DFT results

FeAs2 (space group Pnnm) by r²SCAN → density 7.59 g/cm³, formation energy with respect to competing phases -43 meV atom⁻¹, cohesive energy per atom 3.60 eV atom⁻¹ [experimental value: density = 7.477 g/cm³ (loellingite, X-ray density)]
ZrSeS (space group P3m1) by a calculation of masses (PBEsol's bands fitted to HSE06's, with spin-orbit coupling) → assured electron DOS mass mde calculated with the HSE06 hybrid functional 2.01 m_0
FeSn2 (space group I4/mcm) by r²SCAN → largest atomic magnetic moment 2.50 Bohr magnetons, magnetisation μ0M 0.00 T, absolute DOS spin polarization at EF 0.0 %, energy advantage of parallel spin alignment over the best alternative arrangement -63 meV per magnetic atom [experimental value: ordered moment = 1.7 μB (for Fe, 5 K, magnetic structure in MAGNDATA)]
Ca4SnTe5 (space group I4/m), gap: HSE06, wavelength: 589, thickness: 500 by r2SCAN with independent particles and HSE06's gap, at long wavelengths → index of refraction n(λ → ∞) at the independent-particle level 2.92, long-wavelength birefringence in the independent-particle approximation 0.473
LuSI (space group Pmmn) by HSE06+D3 → computed band gap Eg 3.29 eV
wurtz-stannite CdCu2SiS4 by r2SCAN+rVV10 → computed min. direct gap 1.45 eV [experimental value: band gap = 2.45 eV (orthorhombic)]
Ge5Te4S (space group R3m) by r2SCAN+D4 → minimum VB1–VB2 splitting over states near the VBM 0.14 eV, effective hole mass mh* along the direction of smallest mass 0.40 m_0, largest principal effective mass of holes 2.80 m_0, splitting between the top two valence bands at the VBM 0.34 eV, Nv*K* (electrons) 9.5
MgCa2AsN (space group Ima2) by r²SCAN (remark: without LO-TO splitting) → highest-frequency Γ mode without LO–TO splitting 483 1/cm
ThCr2Si2-type Co2ScSi2 by GGA-PBEsol → resistivity ρ at 300 K 16.4 μΩ·cm
rubidium thallium bromide (RbTlBr3) (space group Fm-3m) by r2SCAN+rVV10 → magnetic moment 0.00 μB/atom
HfCsIO6 (space group Imma) by r²SCAN → magnetic moment 0.00 μB/atom
indium gallium oxide (InGaO3) (space group R3m) by r²SCAN → ion-clamped dielectric constant (r²SCAN) 4.13
sodium scandium sulfide (Na3Sc7S12) (space group C2/m) by r²SCAN → formation energy from the elements -2.08 eV atom⁻¹
iridium telluride (IrTe2) (space group P-3m1) by r²SCAN → magnetic moment 0.00 μB/atom
sodium palladium hydride (NaPdH3) (space group Pm-3m) by r²SCAN → formation energy from the elements -0.30 eV atom⁻¹
BiSbBr2F4 (space group P1) by r2SCAN+rVV10 → magnetic moment 0.00 μB/atom
Na2LiP (space group F-43m) by r²SCAN → V/N 18.0 Å³ per atom
CaB3C3 (space group P-62m) by r2SCAN+rVV10 → lowest principal plasma energy 0.46 eV, solar absorptance of a flat surface 51 %, plasmonic figure of merit −ε′/ε″ at 633 nm 0.00, 633 nm reflectivity 39 %, ΔR between polarizations at 633 nm 37 points
intermetallic DyPdGa (space group Pnma) by r²SCAN → formation energy from the elements -0.96 eV atom⁻¹
Zr3NiO (space group Cmcm) by r²SCAN → density 7.21 g/cm³, formation energy with respect to competing phases -25 meV atom⁻¹, cohesive energy per atom 6.31 eV atom⁻¹, N(EF) 0.63 per eV per atom
Ge2Sb2Se3S2 (space group P-3m1) by r2SCAN+rVV10 (remark: without LO-TO splitting) → highest-frequency Γ mode without LO–TO splitting 271 1/cm
Cd2SCl2 (space group P-3m1) by r2SCAN+D4 → computed min. direct gap 2.61 eV
calcium technetium silicide (CaTc2Si2) (space group I4/mmm) by GGA-PBEsol → line resistivity at 8 nm linewidth and 300 K (square cross-section) 59.8 μΩ·cm
Cs2SbF7 (space group Fm-3m) by r2SCAN, of the electrons alone, at long wavelengths → index of refraction (n) 1.600, birefringence 0.000
lutetium zirconium antimonide (Lu2ZrSb2) (space group P4/nmm) by GGA-PBEsol → transport spin polarisation Pt (negative for minority spin) 0.0 %, ratio of the second-smallest to the smallest plasma frequency 4.0
Au3NbSe4 (space group P-43m) by r2SCAN+rVV10 → V/N 27.0 Å³ per atom
sodium hafnium nitride (NaHf2N3) (space group I4/mmm) by HSE → magnetic moment 0.00 μB/atom
LiBrO3·H2O (space group P1) by HSE → computed band gap Eg 5.29 eV
BeLi2SiO4 (space group I-4) by r2SCAN, of the electrons alone, at long wavelengths → index of refraction (n) 1.638, birefringence 0.023 [experimental value: BeLi2SiO4 (liberite, Pc): refractive index = 1.622 (at 589 nm, least principal value)]
scandium aluminum oxide (Sc3AlO) (space group Cmcm) by r2SCAN+rVV10 → V/N 17.0 Å³ per atom
magnesium platinum silicide (MgPtSi) (space group F-43m) by GGA-PBEsol → V/N 17.3 Å³ per atom
intermetallic ThAl3 (space group P63/mmc) by PBEsol, fully quasi-harmonic → average linear CTE at room temperature from full quasi-harmonic PBEsol calculations 10.3 10⁻⁶/K